L12 Fe<sub>3</sub>Pt(311) (Pm-3m, no. 221), 5.5 Å thick film by MEAM (force field) -> surface formation energy 2.72 J m-2
tetragonal CaLa<sub>2</sub>Cu<sub>2</sub>O<sub>6</sub> (I4/mmm, no. 139) by DFT-PBEsol -> bulk modulus B 147 GPa
RbSnCl3 (P21/m), (100) surface, 5.5 Å film by HSEsol -> EA 2.61 eV
wolframite-type MgMoO<sub>4</sub>, Ag replacing Mo, substitution level 1/4 by MN15 (remark: doubtful) -> theoretical largest energy gap near the Fermi level 2.785 eV [expt.: undoped MgMoO4 (C2/m): band gap = 4.97 eV (single crystal, optical absorption edge)]
trigonal TiCoSi (P31m, no. 157), Y replacing Ti, substitution level 1/9 by DFT-HSE06 -> substitution energy 1.48 eV
trigonal CsHgInCl<sub>6</sub> (P312, no. 149) by r2SCAN+D3(BJ)+SOC (remark: doubtful) -> hole effective mass (harmonic mean over directions) 4.757 m0
cubic TiNiCuAl (F-43m, no. 216) by DFT-PBEsol -> formation energy per atom -0.50 eV atom⁻¹
trigonal KAg<sub>3</sub>CdC<sub>6</sub>N<sub>6</sub> (P312, no. 149), neutral N monovacancy, 34 atoms/cell by DFT-HSE06 -> theoretical energy separation between the highest filled and lowest empty states 1.631 eV, net spin magnetisation per cell 1 μB, largest atomic spin magnetic moment 0.609 μB